We ran r2SCAN on Mg₄SSe₃ (space group Pm) (remark: doubtful: it includes the strain energy of another functional's geometry) and found that its E_f is -1.52 eV/atom.

In experiments on unstrained TlAlF4 (P4/mmm), the volume is 14.23 Å³/atom (diffraction). When TlAlF₄ (space group P4/mmm) (+1.5% uniaxial deformation along [001]) is calculated with PBEsol, the volume per atom is 14.1 A^3/atom.

We ran LDA on Pb2AlTaO6 (space group P4/mmm) (remark: doubtful) and found that its average electron effective mass is 0.40 mₑ.

We ran LDA on Mg₃Al₂N₄ (space group C2/c) (uniaxial ε_[100] = +2.4%, ε_⊥ = 0) and found that its hole eff. mass (directional harmonic avg.) is 1.882 mₑ.

We ran PBE on Nb₃Mo₃Al₂ (space group R32) (ε_biax = +1% in the (0001) plane) and found that its D(E) averaged from about 0.2 eV below to about 0.2 eV above E_F is 0.931 states/eV per atom, its total energy per atom referenced to zero strain is 2.711 meV atom⁻¹ and its avg. in-plane stress (+ = tension) is 2.647 GPa.

We ran PBE+U on CsEuI₃ (space group P6₃/mmc) and found that its maximum local spin moment is 6.740 Bohr magnetons.

We ran PBEsol on YScAlN₃ (space group P3m1) (ε_biax = +0.5% in the (0001) plane) and found that its lowest optical phonon frequency at Γ (imaginary shown as negative) is 145.8 cm^-1.

We ran PBEsol on Ca₂TiSiO₆ (space group P4/mmm) (uniaxial ε_[110] = +1%, ε_⊥ = 0) (remark: doubtful) and found that its hole eff. mass (directional harmonic avg.) is 1.067 mₑ.

We ran PBE on Sc₂In₃GaN₆ (space group P4mm) (-2.4% uniaxial deformation along [001]) and found that its total energy per atom referenced to zero strain is 4.651 meV atom⁻¹ and its uniaxial stress (+ tensile, − compressive) is -5.184 GPa.

We ran PBE on WMo₃Te₈ (space group Imm2) (ε_biax = -1% in the (010) plane) and found that its calculated E_g^dir is 0.856 eV.

When ZnS (phase not stated) is measured, the formation enthalpy is -205.6 kJ/mol (298 K). When 4H-ZnS (P63mc starting geometry (form 1)) is calculated with PBE+D3, the E_f is -0.88 eV/atom.

When ZrPdS₄ (space group P2/m) (ε_biax = +2.4% in the (100) plane) is calculated with rVV10, the volume per atom is 21.4 A^3/atom.